Within r2SCAN meta-GGA, hexagonal ThIrSb (space group P6$_3$mc) is found to have a volume of 24.1 Å³ per atom.

Within r2SCAN meta-GGA, C14 Laves phase KAu$_2$ (space group P6$_3$/mmc) is found to have a volume of 22.8 Å³ per atom. In experiments on KAu2 (P63/mmc), the volume is 22.34 Å³/atom (diffraction).

Within HSE06 hybrid DFT, chalcopyrite BeSnAs$_2$ is found to have a volume of 22.1 Å³ per atom.

Within GGA-PBEsol, cubic MgCuGe (space group F$\bar{4}$3m) is found to have a volume of 16.8 Å³ per atom.

tetragonal Ba$_2$YCu$_3$O$_6$ was studied in r²SCAN+U, where its volume equals 14.7 Å³ per atom. Experimentally, Ba2YCu3O6 (P4/mmm) has a volume of 14.75 Å³/atom (diffraction).

tetragonal Rb$_2$LiCu$_5$Se$_6$ (space group P$\bar{4}$m2) was studied in r2SCAN meta-GGA, where its volume equals 22.7 Å³ per atom.

Mn3O5 (space group C2/c) was studied in r²SCAN+U, where its volume equals 10.2 Å³ per atom.

trigonal Y$_2$NH$_2$ (space group P$\bar{3}$m1) was studied in r²SCAN+D4, where its volume equals 12.6 Å³ per atom.

Within r²SCAN+rVV10, hexagonal Sb$_2$Te$_3$ (space group P6$_3$mc) is found to have a volume of 33.0 Å³ per atom. Experiment gives Sb2Te3 (R-3m) a volume of 31.97 Å³/atom (302 K, diffraction).

tetragonal Na$_3$MgP (space group P4/nmm) was studied in r2SCAN meta-GGA, where its volume equals 28.1 Å³ per atom.

Within r²SCAN+rVV10, rhombohedral Na$_3$Sc$_4$NbO$_6$N$_2$ (space group R$\bar{3}$m) is found to have a volume of 11.3 Å³ per atom.

Within r²SCAN+rVV10, rhombohedral Mn$_2$ZnAl$_6$Sb$_6$Te$_3$ (space group R3) is found to have a volume of 29.4 Å³ per atom.

cubic PmPd$_7$As$_2$ (space group Fm$\bar{3}$m) was studied in r2SCAN meta-GGA, where its volume equals 16.7 Å³ per atom.

Within HSE06 hybrid DFT, orthorhombic PO$_2$F (space group Pna2$_1$) is found to have a volume of 15.1 Å³ per atom.

Within r2SCAN meta-GGA, tetragonal Ba$_6$Sn$_2$NBr (space group I4/m) is found to have a volume of 39.2 Å³ per atom.

tetragonal Zr$_2$N (space group I4$_1$/amd) was studied in r2SCAN meta-GGA, where its volume equals 16.4 Å³ per atom.

Within r²SCAN+rVV10, tetragonal Sr$_4$Sb$_2$Se (space group I$\bar{4}$2d) is found to have a volume of 33.5 Å³ per atom.

As2O2S (space group P1) was studied in r²SCAN+rVV10, where its volume equals 19.1 Å³ per atom.

Within r2SCAN meta-GGA, rhombohedral Li$_2$TiO$_2$ (space group R3m) is found to have a volume of 8.5 Å³ per atom.

Within r²SCAN+U, orthorhombic CdNi₄O₁₆Pd₂Pt₂Zn₃ (space group Pmm2) is found to have a volume of 11.2 Å³ per atom.

tetragonal ordered Mg$_{0.5}$Cd$_{0.5}$I$_2$ (space group I$\bar{4}$) was studied in r²SCAN+rVV10, where its volume equals 40.3 Å³ per atom.

Within r2SCAN meta-GGA, Ta3W2B12 (space group P6/mmm) is found to have a volume of 9.2 Å³ per atom.

tetragonal Rb$_2$Cu$_2$TiSe$_4$ (space group P4$_2$/mcm) was studied in r²SCAN+rVV10, where its volume equals 25.1 Å³ per atom.

rhombohedral Bi$_7$ScMo$_6$O$_{30}$ (space group R$\bar{3}$) was studied in r²SCAN+U, where its volume equals 13.5 Å³ per atom.